Benchmark for C2H5K2NO5S2 (P21/c)

### Volume
| source | value | notes |
|---|---|---|
| r2SCAN+rVV10 | 12.23 Å³/atom | calculated |
| lab | 12.97 Å³/atom | 293 K, diffraction |